Relaxed structures from a DFT study of Rh on Pb's site in Pb2ZrTiO6 (R3m)

They can include metastable forms and reference structures, such as a clean host or a free molecule. Learned potentials proposed many of the starting structures, and made any amorphous part.

A periodic cell (36 O, 11 Pb, 1 Rh, 6 Ti and 6 Zr atoms, charge +1), relaxed in HSE06 with forces of up to 0.22 eV/Å left:
60
Lattice="5.7339 -6.621 -4.7477 -2.867 8.2762 -4.7477 5.7339 6.621 4.7477" pbc="T T T"
O 3.883 2.541 -7.861
Ti 2.888 1.689 -6.192
O 4.279 0.825 -5.404
O 7.16 5.621 -5.431
O 1.461 5.826 -5.367
O 2.83 3.278 -5.25
O 5.708 -1.728 -5.228
O 4.415 5.829 -5.209
Pb 5.91 3.394 -4.862
Pb 3.005 -1.507 -4.799
Pb 0.037 3.422 -4.792
Rh 7.998 8.627 -4.27
Zr 2.922 5 -3.923
Zr 8.617 5.084 -3.95
Zr 5.878 0.032 -3.846
O 8.32 6.949 -3.136
O 4.266 -0.799 -2.91
O 5.711 1.813 -2.926
O 1.231 4.229 -2.92
O 6.975 4.278 -2.914
O 2.739 6.744 -2.893
O 4.105 9.131 -2.853
O 1.326 9.051 -2.836
O 7.305 -0.796 -2.714
O 4.245 4.077 -2.75
O 7.074 9.162 -2.695
Pb 5.499 -3.217 -2.544
Pb 3.136 1.745 -2.521
Pb 8.887 1.851 -2.534
Pb 0.222 6.642 -2.471
Pb 5.824 6.599 -2.489
Ti 2.789 -1.61 -1.505
Ti 8.604 -1.624 -1.481
Ti 0.144 3.329 -1.492
Ti 5.768 3.363 -1.529
Ti 2.927 8.302 -1.473
O 7.265 2.54 -0.664
O 1.613 2.629 -0.706
O 2.965 -0.02 -0.559
O 1.442 7.392 -0.584
O 7.222 7.368 -0.579
O 4.406 2.423 -0.549
O 5.684 4.937 -0.52
O 4.268 7.46 -0.546
O 4.398 12.326 -0.529
O 10.32 2.194 -0.403
O 2.767 9.854 -0.439
O 8.996 -0.11 -0.333
Pb 5.482 0.009 -0.052
Pb 3.022 4.981 -0.072
Zr 2.728 1.648 0.82
Zr 8.41 1.735 0.833
Zr 5.809 6.65 0.897
O 2.913 3.41 1.821
O 8.736 3.445 1.81
O 5.688 8.435 1.827
O 4.302 5.714 1.876
O 7.269 5.722 1.91
O 4.176 10.681 2.006
Pb 5.481 3.398 2.162

A periodic cell (36 O, 11 Pb, 1 Rh, 6 Ti and 6 Zr atoms, net moment 1 μB), relaxed in HSE06 with forces of up to 0.26 eV/Å left:
60
Lattice="5.7339 -6.621 -4.7477 -2.867 8.2762 -4.7477 5.7339 6.621 4.7477" pbc="T T T"
O 4.151 2.477 -7.586
Ti 2.879 1.688 -6.219
O 5.76 -1.644 -5.366
O 2.824 3.291 -5.274
O 7.109 5.735 -5.32
O 1.398 5.795 -5.343
O 4.294 5.767 -5.346
O 4.254 0.874 -5.247
Pb 5.783 3.289 -4.781
Pb 0.064 3.366 -4.783
Rh -1.535 7.481 -4.098
Zr 5.686 0.013 -3.914
Zr 2.965 4.968 -3.911
Zr 8.592 4.954 -3.881
O 4.196 -0.909 -2.887
O 7.185 -0.949 -2.901
O 5.84 1.714 -2.882
O 4.384 4.026 -2.867
O 7.117 4.046 -2.863
O 1.33 4.206 -2.923
O 2.771 6.698 -2.876
O 4.201 9.018 -2.912
O 1.492 9.069 -2.884
O 8.548 6.691 -2.813
O 7.066 8.988 -2.67
Pb 5.911 -3.201 -2.497
Pb 5.858 6.856 -2.458
Pb 2.697 1.679 -2.45
Pb 8.402 1.767 -2.447
Pb 0.401 6.441 -2.414
Ti 2.958 -1.728 -1.625
Ti 8.656 -1.598 -1.469
Ti -0.057 3.254 -1.484
Ti 5.681 3.344 -1.474
Ti 2.924 8.339 -1.519
O 2.776 -0.012 -0.612
O 4.327 2.438 -0.556
O 7.149 2.467 -0.573
O 1.474 2.592 -0.603
O 1.455 7.432 -0.588
O 4.322 7.497 -0.578
O 2.835 9.917 -0.572
O 4.278 12.434 -0.573
O 8.5 -0.024 -0.55
O 10.045 2.519 -0.522
O 5.734 4.914 -0.518
O 7.2 7.355 -0.528
Pb 8.459 5.053 -0.105
Pb 5.793 0.126 -0.04
Pb 2.784 4.929 -0.019
Zr 2.859 1.644 0.85
Zr 8.706 1.643 0.871
Zr 5.679 6.645 0.889
O 2.813 3.378 1.848
O 7.201 5.707 1.826
O 8.536 3.387 1.89
O 4.199 5.697 1.892
O 5.861 8.4 1.875
O 4.343 10.643 1.862
Pb 5.693 3.444 2.272

A periodic cell (36 O, 11 Pb, 1 Rh, 6 Ti and 6 Zr atoms, charge -1), relaxed in HSE06 with forces of up to 0.31 eV/Å left:
60
Lattice="5.7339 -6.621 -4.7477 -2.867 8.2762 -4.7477 5.7339 6.621 4.7477" pbc="T T T"
O 4.085 2.511 -7.621
Ti 2.876 1.704 -6.248
O 4.273 5.746 -5.355
O 5.783 -1.719 -5.255
O 4.315 0.828 -5.346
O 2.829 3.266 -5.252
O 7.039 5.697 -5.286
O 1.354 5.82 -5.281
Pb 0.112 3.31 -4.795
Pb 5.823 3.414 -4.801
Rh -1.621 7.527 -4.177
Zr 5.665 0.04 -3.91
Zr 2.942 4.988 -3.886
Zr 8.641 4.994 -3.911
O 4.193 -0.908 -2.883
O 7.147 -0.943 -2.882
O 7.161 4.027 -2.907
O 1.407 4.107 -2.897
O 4.42 4.064 -2.877
O 2.917 6.737 -2.872
O 8.481 6.719 -2.853
O 4.13 9.177 -2.941
O 5.819 1.716 -2.837
O 1.403 8.986 -2.848
O 7.028 9.01 -2.626
Pb 5.937 -3.162 -2.522
Pb 2.595 1.693 -2.51
Pb 8.36 1.776 -2.477
Pb 0.257 6.544 -2.464
Pb 5.892 6.776 -2.447
Ti 2.933 -1.684 -1.587
Ti 8.676 -1.616 -1.479
Ti -0.062 3.297 -1.474
Ti 5.653 3.322 -1.479
Ti 2.905 8.283 -1.481
O 2.756 0.024 -0.657
O 7.154 2.497 -0.587
O 1.482 2.581 -0.615
O 5.763 4.948 -0.556
O 4.378 7.542 -0.594
O 2.871 9.953 -0.607
O 4.239 12.451 -0.634
O 8.455 -0.043 -0.515
O 4.343 2.48 -0.5
O 10.038 2.508 -0.543
O 7.229 7.362 -0.513
O 1.56 7.466 -0.461
Pb 8.449 5.052 -0.094
Pb 5.834 0.087 -0.031
Pb 2.706 4.899 -0.023
Zr 2.825 1.609 0.837
Zr 8.724 1.639 0.85
Zr 5.648 6.6 0.9
O 2.728 3.369 1.844
O 7.212 5.731 1.809
O 8.482 3.393 1.875
O 4.148 5.722 1.899
O 5.848 8.38 1.853
O 4.403 10.73 1.875
Pb 5.884 3.228 2.209

A periodic cell (36 O, 11 Pb, 1 Rh, 6 Ti and 6 Zr atoms, charge +4, net moment 3 μB), relaxed in DD-RSH-CAM with forces of up to 0.13 eV/Å left:
60
Lattice="5.7339 -6.621 -4.7477 -2.867 8.2762 -4.7477 5.7339 6.621 4.7477" pbc="T T T"
O 4.02 2.346 -7.886
Ti 2.759 1.716 -6.204
O 4.499 0.86 -5.615
O 5.554 -1.598 -5.357
O 1.44 5.872 -5.425
O 4.298 5.778 -5.291
O 7.081 5.768 -5.283
O 2.889 3.187 -5.174
Pb 3.049 -1.593 -5.092
Pb 5.566 3.303 -4.872
Pb -0.081 3.483 -4.712
Rh -1.659 7.454 -4.198
Zr 8.438 4.749 -3.97
Zr 2.89 5.112 -3.958
Zr 5.775 0.04 -3.872
O 4.124 -0.854 -2.974
O 8.631 6.647 -2.998
O 5.59 1.754 -2.898
O 0.139 1.896 -2.87
O 1.026 4.699 -2.905
O 4.127 9.101 -2.902
O 7.103 -0.967 -2.815
O 4.133 4.018 -2.798
O 6.912 4.129 -2.824
O 2.877 6.74 -2.806
O 1.065 8.655 -2.794
Pb 6.025 -3.063 -2.557
O 7.104 8.936 -2.597
Pb 3.048 1.897 -2.527
Pb 8.687 1.674 -2.381
Pb 5.816 6.604 -2.406
Pb 0.435 6.662 -2.208
Ti 3.02 -1.73 -1.77
Ti 8.737 -1.628 -1.465
Ti 5.767 3.342 -1.47
Ti 3.075 8.284 -1.529
Ti -0.027 3.263 -1.44
O 7.099 2.467 -0.57
O 1.473 2.691 -0.584
O 4.409 7.518 -0.564
O 2.797 9.855 -0.59
O 2.553 -0.108 -0.523
O 8.47 -0.002 -0.505
O 4.316 2.352 -0.508
O 10.039 2.496 -0.501
O 5.613 4.913 -0.488
O 1.578 7.263 -0.501
O 7.339 7.254 -0.506
O 4.259 12.444 -0.424
Pb 5.995 0.124 -0.173
Pb 3.012 5.08 -0.074
Zr 2.892 1.759 0.793
Zr 8.763 1.574 0.924
Zr 5.829 6.689 0.972
O 2.802 3.344 1.944
O 7.126 5.581 1.93
O 4.177 5.814 1.905
O 4.138 10.547 1.911
O 8.476 3.335 1.961
Pb 5.973 3.49 2.075

A periodic cell (36 O, 11 Pb, 1 Rh, 6 Ti and 6 Zr atoms, charge +3, net moment 2 μB), relaxed in DD-RSH-CAM with forces of up to 0.11 eV/Å left:
60
Lattice="5.7339 -6.621 -4.7477 -2.867 8.2762 -4.7477 5.7339 6.621 4.7477" pbc="T T T"
O 4.279 2.346 -7.574
Ti 2.82 1.748 -6.193
O 5.614 -1.589 -5.469
O 1.435 5.783 -5.418
O 4.318 5.789 -5.336
O 7.133 5.783 -5.297
O 4.118 0.791 -5.219
O 2.808 3.244 -5.208
Pb 2.906 -1.398 -5.023
Pb 5.673 3.299 -4.798
Pb -0.045 3.409 -4.777
Zr 2.932 5.04 -4.048
Rh -1.371 7.369 -3.969
Zr 5.662 0.086 -3.914
Zr 8.506 4.786 -3.94
O 1.179 4.341 -2.961
O 4.166 -0.964 -2.929
O 7.12 -0.916 -2.931
O 5.693 1.764 -2.902
O 4.219 4.024 -2.854
O 8.78 6.64 -2.905
O 2.581 6.688 -2.864
O 4.232 8.919 -2.894
O 1.565 9.159 -2.914
O 6.989 4.097 -2.826
O 7.131 8.896 -2.691
Pb 6.026 -3.003 -2.623
Pb 2.925 1.962 -2.474
Pb 8.537 1.705 -2.387
Pb 5.738 6.815 -2.411
Pb 0.494 6.312 -2.335
Ti 2.997 -1.84 -1.753
Ti 2.921 8.38 -1.616
Ti -0.053 3.173 -1.493
Ti 5.738 3.376 -1.473
Ti 8.736 -1.599 -1.449
O 1.29 7.434 -0.688
O 8.516 0.01 -0.56
O 4.281 2.397 -0.586
O 7.07 2.423 -0.56
O 1.451 2.641 -0.596
O 7.17 7.296 -0.577
O 4.233 7.42 -0.601
O 2.818 9.866 -0.554
O 10.026 2.491 -0.513
O 5.63 4.88 -0.456
O 2.698 -0.141 -0.364
O 4.342 12.408 -0.41
Pb 5.821 0.262 -0.134
Pb 2.964 5.119 -0.031
Zr 8.777 1.575 0.874
Zr 2.933 1.78 0.902
Zr 5.771 6.675 0.926
O 2.813 3.45 1.904
O 7.164 5.629 1.901
O 4.198 5.75 1.893
O 5.818 8.435 1.882
O 4.215 10.551 1.877
O 8.465 3.285 1.989
Pb 5.83 3.582 2.161

A periodic cell (36 O, 11 Pb, 1 Rh, 6 Ti and 6 Zr atoms, charge +2, net moment 1 μB), relaxed in DD-RSH-CAM with forces of up to 0.17 eV/Å left:
60
Lattice="5.7339 -6.621 -4.7477 -2.867 8.2762 -4.7477 5.7339 6.621 4.7477" pbc="T T T"
O 4.013 2.589 -8.075
Ti 2.674 1.579 -6.234
O 5.682 -1.659 -5.38
O 4.444 0.992 -5.371
O 2.946 3.303 -5.384
O 4.277 5.802 -5.311
O 7.158 5.789 -5.271
O 1.333 5.878 -5.264
O 4.771 -4.465 -5.032
O 1.599 0.756 -5.028
Pb 5.635 3.288 -4.805
Pb 3.1 8.139 -4.802
Zr 5.627 -0.034 -3.895
Zr 2.824 4.905 -3.935
Zr 8.533 5.09 -3.868
O 7.167 -0.949 -2.925
O 5.856 1.699 -2.874
O 1.314 3.998 -2.895
O 4.384 4.024 -2.889
O 7.147 3.995 -2.881
O 3.01 6.624 -2.886
O 4.241 8.999 -2.879
O 4.075 -0.784 -2.826
O 1.428 8.891 -2.79
Pb 2.872 1.66 -2.585
Pb 8.295 1.786 -2.599
O 8.688 6.603 -2.629
O 7.049 8.871 -2.586
Pb 5.968 -3.342 -2.505
Pb 5.482 6.621 -2.481
Pb -0.123 6.799 -2.45
O 0.274 1.37 -2.375
Ti -0.026 3.495 -1.692
Ti 2.877 -1.715 -1.602
Ti 8.657 -1.653 -1.47
Ti 5.738 3.32 -1.514
Ti 2.835 8.282 -1.49
O 2.385 0.098 -0.739
O 7.304 2.546 -0.587
O 1.563 2.592 -0.571
O 5.805 4.917 -0.594
O 4.329 12.226 -0.551
O 8.467 -0.072 -0.533
O 4.418 2.41 -0.549
O 1.549 7.319 -0.531
O 4.358 7.398 -0.527
O 2.935 9.819 -0.538
Rh 0.59 0.986 -0.409
Pb 5.526 10.143 -0.413
Pb 8.322 4.951 -0.164
Pb 2.753 5.157 -0.041
Zr 8.717 1.556 0.865
Zr 3.088 1.735 0.856
Zr 5.671 6.594 0.936
O 7.099 5.407 1.799
O 4.17 5.633 1.873
O 4.327 10.505 1.934
O 2.801 3.303 1.974
O 8.633 3.269 1.998
Pb 5.812 3.429 2.287

A periodic cell (36 O, 11 Pb, 1 Rh, 6 Ti and 6 Zr atoms, charge +1), relaxed in DD-RSH-CAM with forces of up to 0.15 eV/Å left:
60
Lattice="5.7339 -6.621 -4.7477 -2.867 8.2762 -4.7477 5.7339 6.621 4.7477" pbc="T T T"
O 3.865 2.517 -7.873
Ti 2.874 1.705 -6.205
O 4.25 0.841 -5.412
O 7.142 5.631 -5.42
O 1.441 5.83 -5.358
O 5.736 -1.715 -5.276
O 2.823 3.3 -5.286
O 4.386 5.856 -5.232
Pb 3.011 -1.484 -4.761
Pb 5.899 3.38 -4.818
Pb 0.02 3.419 -4.74
Rh 7.98 8.624 -4.292
Zr 8.612 5.095 -3.958
Zr 2.927 4.994 -3.914
Zr 5.898 0.034 -3.834
O 8.304 6.956 -3.147
O 4.3 -0.832 -2.926
O 5.725 1.797 -2.913
O 1.267 4.182 -2.906
O 7.012 4.241 -2.915
O 2.738 6.726 -2.874
O 1.333 9.033 -2.894
O 7.348 -0.811 -2.757
O 4.304 4.072 -2.806
O 4.105 9.105 -2.847
O 7.068 9.166 -2.723
Pb 5.465 -3.226 -2.511
Pb 3.153 1.757 -2.49
Pb 8.909 1.878 -2.501
Pb 5.838 6.612 -2.459
Pb 0.228 6.629 -2.429
Ti 2.778 -1.611 -1.497
Ti 8.593 -1.622 -1.458
Ti 0.162 3.322 -1.482
Ti 5.784 3.365 -1.522
Ti 2.931 8.301 -1.465
O 1.603 2.608 -0.69
O 2.959 -0.002 -0.593
O 4.398 2.459 -0.579
O 7.255 2.542 -0.637
O 5.699 4.959 -0.56
O 1.422 7.422 -0.589
O 7.201 7.399 -0.588
O 4.358 12.38 -0.552
O 4.255 7.477 -0.526
O 2.755 9.879 -0.499
O 8.992 -0.101 -0.351
O 10.31 2.199 -0.42
Pb 5.46 0.002 -0.012
Pb 3.031 4.968 -0.011
Zr 2.698 1.634 0.827
Zr 8.393 1.735 0.852
Zr 5.82 6.645 0.895
O 2.928 3.386 1.825
O 8.72 3.438 1.827
O 5.689 8.415 1.847
O 4.333 5.677 1.876
O 7.309 5.742 1.882
O 4.209 10.67 1.943
Pb 5.446 3.372 2.192

A periodic cell (36 O, 11 Pb, 1 Rh, 6 Ti and 6 Zr atoms, net moment 1 μB), relaxed in DD-RSH-CAM with forces of up to 0.11 eV/Å left:
60
Lattice="5.7339 -6.621 -4.7477 -2.867 8.2762 -4.7477 5.7339 6.621 4.7477" pbc="T T T"
O 4.163 2.461 -7.587
Ti 2.887 1.689 -6.224
O 5.776 -1.651 -5.373
O 1.397 5.79 -5.36
O 4.295 5.775 -5.351
O 4.249 0.861 -5.258
O 2.846 3.293 -5.287
O 7.11 5.74 -5.331
Pb 5.775 3.278 -4.761
Pb 0.067 3.37 -4.753
Rh -1.546 7.486 -4.118
Zr 5.674 0.011 -3.911
Zr 8.59 4.949 -3.875
Zr 2.972 4.965 -3.911
O 4.188 -0.911 -2.887
O 7.185 -0.941 -2.907
O 5.83 1.716 -2.897
O 4.395 4.033 -2.873
O 7.118 4.037 -2.872
O 1.344 4.199 -2.928
O 2.772 6.695 -2.883
O 4.207 9.012 -2.909
O 1.504 9.074 -2.896
O 8.552 6.691 -2.821
O 7.079 8.994 -2.68
Pb 5.911 -3.213 -2.463
Pb 2.691 1.673 -2.422
Pb 8.395 1.756 -2.421
Pb 0.407 6.434 -2.405
Pb 5.87 6.868 -2.444
Ti 2.96 -1.729 -1.628
Ti 8.654 -1.595 -1.467
Ti -0.065 3.252 -1.482
Ti 5.677 3.347 -1.473
Ti 2.923 8.335 -1.517
O 2.773 -0.019 -0.609
O 8.506 -0.022 -0.556
O 4.315 2.448 -0.568
O 7.136 2.46 -0.585
O 1.461 2.578 -0.61
O 1.455 7.427 -0.601
O 4.319 7.497 -0.585
O 2.842 9.915 -0.582
O 4.276 12.443 -0.577
O 10.033 2.523 -0.533
O 5.741 4.912 -0.525
O 7.192 7.372 -0.538
Pb 8.448 5.06 -0.093
Pb 5.794 0.125 -0.015
Pb 2.786 4.932 0.01
Zr 2.863 1.646 0.857
Zr 8.711 1.646 0.878
Zr 5.674 6.645 0.891
O 2.806 3.38 1.842
O 7.204 5.717 1.813
O 8.532 3.396 1.884
O 4.195 5.697 1.892
O 5.846 8.4 1.875
O 4.354 10.655 1.856
Pb 5.693 3.448 2.305

A periodic cell (36 O, 11 Pb, 1 Rh, 6 Ti and 6 Zr atoms, charge -1), relaxed in DD-RSH-CAM with forces of up to 0.16 eV/Å left:
60
Lattice="5.7339 -6.621 -4.7477 -2.867 8.2762 -4.7477 5.7339 6.621 4.7477" pbc="T T T"
O 4.109 2.494 -7.608
Ti 2.884 1.708 -6.253
O 4.274 5.757 -5.358
O 5.78 -1.716 -5.274
O 4.305 0.822 -5.343
O 2.841 3.269 -5.264
O 7.046 5.704 -5.296
O 1.361 5.818 -5.303
Pb 0.117 3.305 -4.765
Pb 5.818 3.413 -4.782
Rh -1.619 7.524 -4.18
Zr 5.652 0.042 -3.901
Zr 2.949 4.982 -3.886
Zr 8.643 5 -3.907
O 4.183 -0.908 -2.884
O 7.145 -0.941 -2.896
O 5.813 1.726 -2.853
O 7.163 4.026 -2.92
O 1.407 4.105 -2.909
O 4.428 4.074 -2.881
O 2.901 6.736 -2.877
O 1.428 9.004 -2.872
O 4.149 9.16 -2.936
O 8.495 6.712 -2.845
O 7.057 9.013 -2.649
Pb 5.948 -3.175 -2.492
Pb 2.582 1.68 -2.479
Pb 8.347 1.777 -2.452
Pb 0.25 6.544 -2.456
Pb 5.912 6.791 -2.425
Ti 2.939 -1.688 -1.591
Ti 8.677 -1.614 -1.474
Ti -0.072 3.297 -1.471
Ti 5.646 3.325 -1.476
Ti 2.905 8.279 -1.481
O 2.755 0.011 -0.651
O 7.139 2.493 -0.598
O 10.021 2.518 -0.555
O 1.465 2.573 -0.621
O 5.765 4.947 -0.56
O 4.361 7.527 -0.594
O 2.875 9.948 -0.616
O 4.25 12.452 -0.63
O 8.469 -0.037 -0.53
O 4.327 2.492 -0.519
O 7.217 7.381 -0.526
O 1.541 7.472 -0.491
Pb 8.439 5.058 -0.082
Pb 5.838 0.088 -0.004
Pb 2.702 4.896 0.004
Zr 2.825 1.607 0.838
Zr 8.733 1.637 0.858
Zr 5.641 6.597 0.902
O 2.723 3.369 1.834
O 7.214 5.741 1.798
O 8.481 3.4 1.872
O 4.145 5.715 1.901
O 5.841 8.377 1.854
O 4.408 10.723 1.866
Pb 5.895 3.223 2.246

A periodic cell (36 O, 11 Pb, 1 Rh, 6 Ti and 6 Zr atoms, charge +4, atomic moments summing to 2.9 μB), relaxed in r2SCAN with forces of up to 0.29 eV/Å left:
60
Lattice="5.7339 -6.621 -4.7477 -2.867 8.2762 -4.7477 5.7339 6.621 4.7477" pbc="T T T"
O 4.033 2.393 -7.824
Ti 2.753 1.685 -6.176
O 4.475 0.944 -5.525
O 5.559 -1.572 -5.397
O 1.459 5.873 -5.403
O 4.328 5.721 -5.267
O 7.142 5.829 -5.273
O 2.777 3.189 -5.116
Pb 5.614 3.321 -4.932
Pb -0.013 3.437 -4.83
Rh -1.578 7.449 -4.132
Zr 8.451 4.777 -3.964
Zr 2.893 5.046 -3.959
Zr 5.747 0.062 -3.886
O 4.107 -0.856 -2.982
O 5.695 1.775 -2.867
O 0.198 1.894 -2.917
O 1.053 4.562 -2.907
O 8.67 6.661 -2.909
O 4.084 9.128 -2.927
O 7.069 -0.982 -2.798
O 6.901 4.207 -2.813
O 2.834 6.72 -2.807
O 4.123 3.99 -2.715
O 1.154 8.75 -2.74
Pb 5.978 -3.078 -2.569
O 7.065 8.893 -2.604
Pb 8.638 1.645 -2.467
Pb 2.979 1.846 -2.538
Pb 5.792 6.643 -2.473
Pb 0.418 6.645 -2.279
Ti 2.989 -1.727 -1.782
Ti 3.021 8.313 -1.565
Ti 8.726 -1.622 -1.493
Ti -0.003 3.26 -1.517
Ti 5.762 3.345 -1.473
O 1.538 2.706 -0.612
O 4.403 7.55 -0.575
O 2.741 9.892 -0.589
O 2.616 -0.072 -0.495
O 8.425 0.002 -0.51
O 4.389 2.303 -0.47
O 7.171 2.53 -0.542
O 10.09 2.505 -0.466
O 7.325 7.203 -0.492
O 1.574 7.267 -0.491
O 5.582 4.915 -0.426
Pb 8.773 4.942 -0.445
O 4.318 12.443 -0.358
Pb 5.916 0.085 -0.227
Pb 2.998 5.092 -0.145
Zr 2.911 1.776 0.809
Zr 8.756 1.579 0.854
Zr 5.807 6.646 0.953
O 4.117 5.884 1.901
O 8.468 3.311 1.987
O 2.849 3.367 1.968
Pb 5.927 3.429 2.028
O 7.093 5.582 2.025
O 4.116 10.529 1.957

A periodic cell (36 O, 11 Pb, 1 Rh, 6 Ti and 6 Zr atoms, charge +4, atomic moments summing to 2.9 μB), relaxed in r2SCAN with forces of up to 0.10 eV/Å left:
60
Lattice="5.7339 -6.621 -4.7477 -2.867 8.2762 -4.7477 5.7339 6.621 4.7477" pbc="T T T"
O 4.028 2.394 -7.833
Ti 2.749 1.692 -6.196
O 4.486 0.892 -5.566
O 1.445 5.863 -5.393
O 5.551 -1.61 -5.335
O 4.326 5.716 -5.272
O 7.129 5.802 -5.278
Pb 3.031 -1.634 -5.14
O 2.835 3.181 -5.117
Pb 5.614 3.335 -4.949
Pb -0.041 3.447 -4.801
Rh -1.595 7.449 -4.141
Zr 8.441 4.77 -3.964
Zr 2.89 5.063 -3.954
Zr 5.778 0.051 -3.884
O 4.109 -0.824 -2.971
O 5.633 1.773 -2.882
O 0.178 1.9 -2.914
O 1.047 4.599 -2.879
O 8.637 6.668 -2.936
O 4.085 9.15 -2.922
O 7.081 -0.976 -2.772
O 6.897 4.186 -2.819
O 2.883 6.734 -2.825
O 4.12 4.014 -2.706
O 1.148 8.732 -2.74
Pb 5.992 -3.088 -2.592
Pb 3.016 1.843 -2.551
O 7.065 8.912 -2.584
Pb 5.768 6.623 -2.477
Pb 8.688 1.665 -2.447
Pb 0.391 6.653 -2.268
Ti 3 -1.718 -1.777
Ti 3.023 8.304 -1.57
Ti 8.725 -1.614 -1.493
Ti -0.003 3.272 -1.484
Ti 5.76 3.34 -1.478
O 7.156 2.498 -0.553
O 1.523 2.696 -0.592
O 4.409 7.547 -0.577
O 2.75 9.884 -0.584
O 2.609 -0.076 -0.502
O 8.436 -0.014 -0.488
O 4.376 2.318 -0.472
O 10.069 2.465 -0.496
O 1.581 7.246 -0.506
O 7.343 7.206 -0.484
O 5.593 4.918 -0.44
O 4.3 12.447 -0.383
Pb 5.935 0.09 -0.225
Pb 3.007 5.083 -0.174
Zr 2.91 1.767 0.801
Zr 8.746 1.585 0.871
Zr 5.808 6.667 0.953
O 4.136 5.862 1.899
O 4.131 10.551 1.947
O 8.478 3.33 1.964
O 2.826 3.354 1.972
Pb 5.928 3.443 2.037
O 7.101 5.587 2.003

A periodic cell (36 O, 12 Pb, 6 Ti and 6 Zr atoms), relaxed in DD-RSH-CAM with forces of up to 0.14 eV/Å left:
60
Lattice="5.7339 -6.621 -4.7477 -2.867 8.2762 -4.7477 5.7339 6.621 4.7477" pbc="T T T"
O 4.214 2.429 -7.668
Ti 2.863 1.661 -6.261
O 5.734 -1.664 -5.365
O 4.286 0.828 -5.368
O 2.868 3.297 -5.362
O 1.416 5.794 -5.362
O 4.301 5.794 -5.36
O 7.15 5.796 -5.362
Pb -0.003 3.336 -4.762
Pb 5.734 3.312 -4.751
Zr 5.731 -0.006 -3.889
Zr 2.865 4.974 -3.89
Zr 8.603 4.977 -3.893
O 4.198 -0.884 -2.911
O 7.227 -0.898 -2.916
O 5.696 1.747 -2.923
O 1.337 4.08 -2.921
O 4.36 4.072 -2.912
O 7.075 4.078 -2.916
O 2.854 6.718 -2.914
O 8.585 6.717 -2.914
O 1.501 9.029 -2.913
O 7.241 9.045 -2.907
O 4.209 9.054 -2.923
Pb 5.801 -3.287 -2.417
Pb 2.923 1.701 -2.429
Pb 8.653 1.714 -2.426
Pb 5.75 6.643 -2.414
Pb 0.023 6.678 -2.417
Ti 2.887 -1.644 -1.52
Ti 8.618 -1.637 -1.509
Ti 0.015 3.319 -1.52
Ti 5.752 3.316 -1.518
Ti 2.875 8.283 -1.519
O 2.853 -0.013 -0.62
O 8.593 -0.012 -0.613
O 1.418 2.487 -0.617
O 4.307 2.472 -0.615
O 7.152 2.487 -0.618
O 10.036 2.479 -0.616
O 5.734 4.955 -0.62
O 1.433 7.449 -0.613
O 7.169 7.444 -0.613
O 4.282 7.451 -0.616
O 2.859 9.921 -0.621
O 4.304 12.409 -0.612
Pb 0.019 0.019 -0.006
Pb 5.753 0.011 -0.01
Pb 2.859 4.972 -0.005
Pb 8.594 4.971 -0.006
Zr 2.879 1.658 0.854
Zr 8.614 1.658 0.858
Zr 5.73 6.628 0.861
O 2.832 3.403 1.821
O 8.569 3.401 1.828
O 4.201 5.743 1.832
O 7.223 5.727 1.833
O 5.706 8.371 1.836
O 4.352 10.681 1.834
Pb 5.793 3.339 2.328

A periodic cell (36 O, 11 Pb, 1 Rh, 6 Ti and 6 Zr atoms, charge +2, atomic moments summing to 0.9 μB), relaxed in r2SCAN with forces of up to 0.10 eV/Å left:
60
Lattice="5.7339 -6.621 -4.7477 -2.867 8.2762 -4.7477 5.7339 6.621 4.7477" pbc="T T T"
O 1.813 2.543 -7.99
O 4.472 2.218 -7.334
Ti 2.991 1.623 -6.312
O 2.73 3.331 -5.413
O 5.777 -1.666 -5.335
O 7.127 5.651 -5.277
O 1.382 5.781 -5.193
O 4.333 5.93 -5.235
O 4.059 0.72 -5.061
Pb 0.12 3.464 -5.127
Pb 2.994 -1.486 -4.923
Pb 5.905 3.359 -4.948
Zr 5.818 -0.03 -3.866
Zr 2.946 4.955 -3.938
Zr 8.639 5.056 -3.917
O 4.335 -1.085 -2.861
O 7.127 3.945 -2.868
O 4.385 4.01 -2.904
O 1.557 9.023 -2.941
O 7.392 -0.763 -2.821
O 1.441 3.843 -2.817
O 2.75 6.607 -2.763
O 5.587 1.632 -2.723
Pb 8.619 1.742 -2.675
O 4.393 8.835 -2.712
Pb 5.602 -3.31 -2.576
Pb 3.111 1.704 -2.593
O 8.441 6.573 -2.617
Pb 0.21 6.787 -2.564
Pb 5.884 6.595 -2.513
Ti 0.023 3.474 -1.677
Ti 8.626 -1.711 -1.577
Ti 5.75 3.31 -1.552
Ti 2.835 -1.638 -1.524
Ti 2.925 8.27 -1.481
O 9.081 0.08 -0.681
O 3.035 -0.005 -0.601
O 5.728 4.997 -0.645
O 1.279 7.582 -0.565
O 6.955 7.628 -0.578
O 4.141 2.618 -0.542
O 9.925 2.609 -0.519
O 2.84 9.885 -0.54
O 4.295 12.441 -0.544
Rh 10.913 0.954 -0.393
O 7.024 2.401 -0.448
O 1.009 2.175 -0.255
O 4.095 7.368 -0.31
Pb 5.544 -0.086 -0.164
Pb 3.083 4.987 -0.168
Zr 2.805 1.626 0.85
Zr 8.422 1.659 0.839
Zr 5.791 6.623 0.87
O 4.367 5.419 1.799
O 7.35 5.648 1.786
O 4.411 10.614 1.848
O 2.781 3.312 1.977
O 8.68 3.177 2.103
Pb 5.658 3.404 2.235
O 5.479 8.012 2.372
